{"formula": "CNb₂Sb", "sg": "R3̄m", "xc": "PET-OMat-S (machine-learned potential)", "volume [Å³/atom]": 16}
{"formula": "C₄Hf₃V", "sg": "Pm3̄m", "xc": "PET-OMAD-S (machine-learned potential)", "remark": "without LO-TO splitting", "highest zone-center phonon [cm-1]": 611}
{"formula": "AgHf₄Pd", "sg": "Cmmm", "xc": "HISS+SOC", "volume [Å³/atom]": 20}
{"formula": "BiRb₂S₄Y", "sg": "P2/m", "case": "P = 4 GPa", "xc": "DFT (r2SCAN)", "lowest optical phonon at the zone centre (negative if imaginary) [cm⁻¹]": 58.27}
{"formula": "CuMo₂Nb", "sg": "P4/mmm", "xc": "hybrid DFT (HSE06)", "theoretical band gap [eV]": 0.0}
{"formula": "Br₂I₂In₂Pb", "sg": "C2/m", "xc": "DFT (PBEsol)", "volume [Å³/atom]": 37}
{"formula": "CaAu2Si2", "sg": "I4/mmm", "xc": "HISS", "remark": "without LO-TO splitting", "highest zone-center phonon [cm-1]": 466}
{"formula": "CdK₂O₄Si", "sg": "I4̄", "xc": "vdW-DF3-opt2", "volume [Å³/atom]": 16}
{"formula": "Eu₄PdPt", "sg": "C2/m", "xc": "DFT (PBEsol)", "magnetic moment [μB/atom]": 4.7}
{"formula": "Cu2TlBSe4", "sg": "I-4", "xc": "DFT (LDA)", "formation energy [eV/atom]": -0.1}
{"formula": "ordered Mg₀.₇₅Cd₀.₂₅Te", "sg": "P4̄3m", "case": "uniaxially strained by -1.5% along [111], zero transverse strain", "xc": "DD-r2SCANH", "theoretical smallest direct gap [eV]": 3.181, "experimental value": "Mg0.75Cd0.25Te (alloy, F-43m): band gap 2.8 eV (film)"}
{"formula": "AuPdZn", "sg": "I4mm", "case": "(001) biaxial strain, ε = +1.5%", "xc": "PET-OMAD-S (machine-learned potential)", "lowest optical phonon at the zone centre (negative if imaginary) [cm⁻¹]": 103.3}
{"formula": "NiPtAl2", "sg": "P4/mmm", "case": "-1.6% uniaxial strain along [001]", "xc": "DFT (r2SCAN)", "volume [Å³/atom]": 13}
{"formula": "RhCu2Al", "sg": "P4/mmm", "xc": "DFT (PBEsol)", "remark": "without LO-TO splitting", "highest zone-center phonon [cm-1]": 307}
{"formula": "AlN₃ScY", "sg": "P3m1", "xc": "PBEsol on HSE06 bands + spin-orbit coupling", "hole mobility at 300 K (in the basal plane) [cm²/(V s)]": 231.4, "hole mobility at 300 K (along c) [cm²/(V s)]": 566.7, "hole mobility at 300 K (along the stress) [cm²/(V s)]": 231.4, "hole mobility at 300 K (across the stress, on average) [cm²/(V s)]": 399.1}
{"formula": "vanadium pentasulfide", "sg": "C2/c", "xc": "PET-OMat-S (machine-learned potential)", "formation energy [eV/atom]": -0.6}
{"formula": "B7P2As3Sb2", "sg": "R3m", "xc": "hybrid DFT (HSE06)", "theoretical band gap [eV]": 1.0}
{"formula": "Cu₅Ti", "sg": "Cmmm", "xc": "DFT (r2SCAN)", "volume [Å³/atom]": 12}
{"formula": "NbTaCr", "sg": "Imma", "xc": "DFT (LDA)", "remark": "doubtful: it includes the strain energy of another functional's geometry", "formation energy [eV/atom]": 0.1}
{"formula": "IrMo", "sg": "P4/mmm", "xc": "LDA (VWN)", "theoretical band gap [eV]": 0.0, "experimental value": "IrMo (Pmma): band gap 0 eV (a metal, no gap)"}
{"formula": "AuCaHg₃", "sg": "I4mm", "case": "in the CaAuZn₃ lattice", "xc": "DFT (r2SCAN)", "density of states within about 0.2 eV of the Fermi level [states/eV per atom]": 0.383}
{"formula": "AgAlGa₄Se₈", "sg": "P4̄2m", "xc": "DFT (r2SCAN)", "density [g/cm³]": 4.950, "mean distance to the nearest neighbour [Å]": 2.414, "lattice constant a [Å]": 5.478, "lattice constant c [Å]": 11.69, "mean distance from the Ga site to its 4 nearest neighbours [Å]": 2.435}
{"formula": "ordered In₀.₂Ga₀.₄Al₀.₄Sb", "sg": "Imm2", "xc": "DFT (PBEsol)", "bulk modulus [GPa]": 51}
{"formula": "AlGaScZn", "sg": "Pmmm", "xc": "SCAN", "remark": "doubtful: it includes the strain energy of another functional's geometry", "formation energy [eV/atom]": -0.5}
{"formula": "CsCuC2", "sg": "P42/mmc", "xc": "DFT (r2SCAN)", "lattice constant a [Å]": 4.906, "lattice constant c [Å]": 9.301, "density [g/cm³]": 3.270, "mean distance to the nearest neighbour [Å]": 1.940, "experimental value": "a = 4.941 Å (X-ray powder diffraction)"}
{"formula": "iron disilicide", "sg": "P4/mmm", "case": "-1% axial strain in the [001] direction", "xc": "DFT (LDA)", "volume [Å³/atom]": 12, "experimental value": "unstrained FeSi2 (P4/mmm): volume 12.88 Å³/atom (diffraction)"}
{"formula": "ordered CdS₀.₈₇₅Se₀.₁₂₅", "sg": "P3m1", "xc": "DFT (r2SCAN)", "volume [Å³/atom]": 26}
{"formula": "rock salt silver chloride", "sg": "Fm3̄m", "xc": "PET-OMAD-S (machine-learned potential)", "volume [Å³/atom]": 20, "experimental value": "volume 21.33 Å³/atom (diffraction)"}
{"formula": "Pt2B3", "sg": "P63/mmc", "xc": "DFT (r2SCAN)", "mean distance to the nearest neighbour [Å]": 2.018, "lattice constant a [Å]": 3.028, "mean distance from the Pt site to its 7 nearest neighbours [Å]": 2.372}
{"formula": "CuOSY", "sg": "P4/nmm", "case": "in the YCuOSe lattice", "xc": "LDA (VWN)", "theoretical smallest direct gap [eV]": 1.155}
{"formula": "Cu₂Ge₄NbV", "sg": "P4mm", "xc": "DFT (PBEsol)", "remark": "doubtful", "resistivity at 300 K [μΩ cm]": 82}
{"formula": "Hf₂N₂S", "sg": "P3̄m1", "xc": "WC", "theoretical band gap [eV]": 0.8}